DFT results

Formula	Symmetry	Case	Method	Result	measured
orthorhombic ordered BiOCl0.75Br0.25	Amm2	+1.5% isotropic strain within the (001) plane	PBE+D3(BJ)	a 3.973 Å; lattice constant b 7.944 Å; unit-cell edge length c 14.74 Å; crystal density 7.757 g/cm³; average nearest-neighbor distance ⟨d_NN⟩ 2.597 Å; minimum first-shell coordination distance d_min of Cl 3.070 Å	-
β-Ge3N4	P6_3/m	+1% isotropic strain within the (0001) plane	PBEsol	a 8.175 Å; unit-cell edge length c 3.084 Å; crystal density 5.098 g/cm³; average nearest-neighbor distance ⟨d_NN⟩ 1.853 Å; minimum first-shell coordination distance d_min of N 1.853 Å; d_max from N to its first coordination shell 1.870 Å	unstrained Ge3N4 (rhombohedral, R-3): density = 5.29 g/cm³ (X-ray); unstrained Ge3N4 (β, P63/m): a = 8.028, c = 3.077 Å
tetragonal ordered W0.5Mo0.5GeSi	P4mm	-	PBE	a 3.281 Å; unit-cell edge length c 8.087 Å; crystal density 9.177 g/cm³; average nearest-neighbor distance ⟨d_NN⟩ 2.645 Å; minimum first-shell coordination distance d_min of Si 2.633 Å; d_max from Si to its first coordination shell 2.770 Å	-
LaB12Pb	P4/mmm	+1% biaxial strain in the (001) plane	PBEsol	a 4.202 Å; unit-cell edge length c 8.328 Å; crystal density 5.374 g/cm³; average nearest-neighbor distance ⟨d_NN⟩ 1.884 Å; minimum first-shell coordination distance d_min of La 3.065 Å; d_max from La to its first coordination shell 3.085 Å	-
tetragonal ordered Sn0.1Si0.4Ge0.5	I-4	-	r²SCAN	a 8.929 Å; unit-cell edge length c 5.656 Å; crystal density 4.377 g/cm³; average nearest-neighbor distance ⟨d_NN⟩ 2.423 Å	-
Li4Ti5Ni3O16	Cm	-	PBE+U	a 10.30 Å; lattice constant b 5.830 Å; unit-cell edge length c 9.575 Å; lattice angle β of the conventional cell 91.60 degrees	-
trigonal Cs2ZrWCl6	P-3m1	-	PBE	a 7.951 Å; unit-cell edge length c 5.360 Å; crystal density 4.264 g/cm³; average nearest-neighbor distance ⟨d_NN⟩ 2.765 Å	-
rhombohedral CuInGaO4	R3m	-	PBE	a 3.426 Å; unit-cell edge length c 24.84 Å; crystal density 6.156 g/cm³; average nearest-neighbor distance ⟨d_NN⟩ 1.995 Å	-
tetragonal LaMnZn2	P4/mmm	-2.25% isotropic strain within the (001) plane	PBEsol	a 3.135 Å; unit-cell edge length c 7.306 Å; crystal density 7.504 g/cm³; average nearest-neighbor distance ⟨d_NN⟩ 2.731 Å; minimum first-shell coordination distance d_min of Zn 2.596 Å; d_max from Zn to its first coordination shell 2.700 Å	-
InTe	P63/mmc	-1.2% biaxial strain in the (0001) plane	PBE+D3(BJ)	a 4.260 Å; unit-cell edge length c 17.66 Å; crystal density 5.802 g/cm³; average nearest-neighbor distance ⟨d_NN⟩ 2.815 Å; minimum first-shell coordination distance d_min of Te 2.848 Å; d_max from Te to its first coordination shell 2.848 Å	unstrained InTe (I4/mcm): density = 6.29 g/cm³ (298 K)
γ-WO3	-	-2% isotropic strain within the (001) plane	PBEsol	a 7.463 Å; lattice constant b 7.348 Å; unit-cell edge length c 7.763 Å; crystal density 7.237 g/cm³; average nearest-neighbor distance ⟨d_NN⟩ 1.810 Å; minimum first-shell coordination distance d_min of O 1.777 Å	WO3 (monoclinic, P21/c): a = 7.297, b = 7.528, c = 7.68 Å (powder, P21/n setting, XRD Rietveld refinement, on the paper's own axes); unstrained WO3 (P21/c): density = 7.16 g/cm³ (crystalline, approximate)
trigonal ordered Mg0.5Zn0.5O	P3m1	uniaxial strain ∥ [0001]: -1%	PBEsol	a 3.275 Å; unit-cell edge length c 15.26 Å; crystal density 4.274 g/cm³; average nearest-neighbor distance ⟨d_NN⟩ 1.972 Å; minimum first-shell coordination distance d_min of Mg 1.961 Å; d_max from Mg to its first coordination shell 1.987 Å	-
orthorhombic HfNb3Si4	Pmmm	under 4 GPa pressure	PBEsol	a 3.571 Å; lattice constant b 4.589 Å; unit-cell edge length c 7.533 Å; crystal density 7.663 g/cm³; average nearest-neighbor distance ⟨d_NN⟩ 2.586 Å; minimum first-shell coordination distance d_min of Si 2.570 Å	-
monoclinic Na3Bi2	C2/c	-	PBEsol	a 8.492 Å; lattice constant b 8.839 Å; unit-cell edge length c 8.168 Å; crystal density 5.418 g/cm³; average nearest-neighbor distance ⟨d_NN⟩ 3.181 Å; lattice angle β of the conventional cell 103.2 degrees	-
hexagonal Co6PtNi	P-6m2	uniaxial strain ∥ [0001]: +0.8%	PBEsol	a 5.022 Å; unit-cell edge length c 4.064 Å; crystal density 11.37 g/cm³; average nearest-neighbor distance ⟨d_NN⟩ 2.452 Å; minimum first-shell coordination distance d_min of Pt 2.511 Å; d_max from Pt to its first coordination shell 2.536 Å	-
α-SnS	Pnma	-	rev-vdW-DF2	a 11.39 Å; lattice constant b 4.041 Å; unit-cell edge length c 4.313 Å; crystal density 5.043 g/cm³; average nearest-neighbor distance ⟨d_NN⟩ 2.655 Å	a = 11.19, b = 3.98, c = 4.33 Å (295 K, synchrotron powder XRD, on the paper's own axes), density = 5.22 g/cm³ (orthorhombic, 298 K)